SevenNet-l3i5 (machine-learned potential) predicts that AlLa5O9 [P3m1] has a minimum optical phonon frequency ω_min at the Γ point (imaginary modes negative) of -249.5 cm^-1.

Experimentally, LiI (Fm-3m) has a band gap of 5.9 eV. WC predicts that LiI [P63/mmc] has a calculated energy gap of 4.03 eV.

GGA-PBE predicts that MoReTi2S8 [P3m1] has a calculated energy gap of 0.00 eV.

PBE+D3(BJ) gives NbAlAs2Cl2 [P2/m] (at 4 gigapascals) a volume of 18.5 Å³/atom.

GGA-PBEsol gives TiHf3O8 [Amm2] (remark: doubtful) an effective mass of electrons of 1.42 mₑ.

r2SCAN+SOC predicts that Ir4TiZr [F-43m] has a calculated energy gap of 0.00 eV.

PET-OMat-S (machine-learned potential) predicts that Ga3P2As [P3m1] (+2.25% uniaxial strain along [0001], other dimensions held) (remark: without LO-TO splitting) has an ω_max(Γ) of 339 cm^-1.

As measured, ZrSrO3 (cubic perovskite, Pm-3m) at ambient pressure has a = 4.154 Å. As measured, ZrSrO3 (cubic, Pm-3m) at ambient pressure has a density of 5.48 g/cm³ (theoretical density). r²SCAN gives ZrSrO3 [Pm-3m] (at 20 gigapascals) a cell parameter a of 4.018 angstrom, a crystallographic density Dx of 5.808 g/cm3, a mean distance to the closest neighbouring atom of 2.175 angstrom and an average nearest-neighbor distance at the 6-coordinate Zr site of 2.009 angstrom.

PET-OMat-S (machine-learned potential) gives Ca4GeBr4 [P-43m] a ΔHf of -1.42 eV/atom.

Experimentally, MoN (phase not stated) has a formation enthalpy of -70 kJ/mol, or -0.363 eV/atom. PET-OMAD-S (machine-learned potential) gives MoN [P63/mmc] (remark: doubtful: it includes the strain energy of another functional's geometry) a ΔHf of -0.61 eV/atom.

GGA-PBE predicts that MoW3Si8 [C2/m] (at 2.5 gigapascals) has a DOS near EF (about ±0.4 eV) of 0.130 states/eV per atom.

GGA-PBEsol predicts that GeSi2O6 [C2/c] has a calculated minimum direct band gap of 3.776 eV.

Experiment gives CaC2 (P-1) a volume of 16.32 Å³/atom (diffraction). LDA predicts that CaC2 [P-1] (initialized in form 1 of P-1) has a volume of 14.8 Å³/atom.

LAK predicts that Mo2P [I41/amd] has a DOS near EF (about ±0.2 eV) of 1.271 states/eV per atom.

SevenNet-0 (machine-learned potential) gives ZrHfO4 [I41/a] an energy relative to the P-4m2 phase of -2.05 meV/atom.

GGA-PBEsol gives Ni3ZnO4 [R-3m] (+1% (0001) biaxial strain) a magnetic moment of 0.00 μB per atom.

PBE+U predicts that Co7Mn4Gd3B4 [Cmmm] has a ΔHf of -0.27 eV/atom.

Experimentally, Sb2Se3 (Pnma) has a formation enthalpy of -127.7 kJ/mol (298 K). PBE+D3(BJ) predicts that Sb2Se3 [Pnma] has a ΔHf of -0.27 eV/atom.

GGA-PBEsol predicts that VHfS4 [P-4m2] has a ΔHf of -0.92 eV/atom.

GGA-PBE gives TiNbVN3 [Imm2] a cell parameter a of 3.005 angstrom, a lattice parameter b of 4.287 angstrom, a c-axis lattice parameter of 9.110 angstrom, a crystallographic density Dx of 6.614 g/cm3, a mean distance to the closest neighbouring atom of 2.101 angstrom and a shortest Nb–X distance (X in the first shell) of 2.144 angstrom.

HSE03 predicts that AlCuC2O6 [R-3] has a calculated minimum direct band gap of 3.182 eV.

Experiment gives SbF3 (Ama2) an optical gap of 4.3 eV (UV-vis-NIR absorption edge). r²SCAN predicts that SbF3 [Pm-3m] has a calculated energy gap of 1.79 eV.

Experimentally, CsF (Fm-3m) has an electronic permittivity of 2.16 and a refractive index of 1.506 (at 300 nm). GGA-PBEsol predicts that rock-salt CsF [Fm-3m] has a one-third of the trace of the high-frequency dielectric tensor of 2.425, an isotropically averaged refractive index n(λ → ∞) of 1.557 and a signed birefringence (nε − nω) of 0.000.

GGA-PBE predicts that NiCdAg3Se4 [P-43m] (magnetic ordering: ferromagnetic) has a DOS near EF (about ±0.4 eV) of 0.720 states/eV per atom, an electron spin polarization in an energy window around EF of -13.72 % and a maximum site-projected spin moment of 0.709 μ_B.